{"formula": "NbWS2Se2", "sg": "P-6m2", "case": "+2% biaxial strain in the (0001) plane", "xc": "GFN1-xTB (tight binding)", "volume per atom [Å³ per atom]": 17.9}
{"formula": "LiZr4N4Cl4", "sg": "R-3m", "case": "+1.5% biaxial strain in the (0001) plane", "xc": "PBE+D3(BJ)", "volume per atom [Å³ per atom]": 16.8}
{"formula": "intermetallic WNb2", "sg": "P-3m1", "xc": "r²SCAN", "volume per atom [Å³ per atom]": 17.1}
{"formula": "copper sulfide (Cu2S)", "sg": "I41/amd", "xc": "PET-MAD-S 1.6 (machine-learned potential)", "volume per atom [Å³ per atom]": 15.1, "experiment": "Cu2S (P43212): volume = 15.02 Å³/atom (diffraction)"}
{"formula": "zinc tin fluoride (ZnSnF6)", "sg": "Pm", "case": "-3% isotropic strain within the (100) plane", "xc": "GGA-PBE", "volume per atom [Å³ per atom]": 13.1, "experiment": "unstrained ZnSnF6 (R-3): volume = 13.55 Å³/atom (diffraction)"}
{"formula": "antiperovskite Fe3NiN", "case": "1.5 GPa", "xc": "MACE-MPA-0 (machine-learned potential)", "volume per atom [Å³ per atom]": 10.5}
{"formula": "scheelite LaNbO4", "case": "9 GPa", "xc": "r2SCAN+D3(BJ)-ATM", "volume per atom [Å³ per atom]": 13.1, "experiment": "LaNbO4 (C2/c) at ambient pressure: volume = 13.95 Å³/atom (diffraction)"}
{"formula": "strontium calcium tin oxide (SrCaSn2O6)", "sg": "Fm-3m", "xc": "PET-OMAD-S (machine-learned potential)", "volume per atom [Å³ per atom]": 13.2}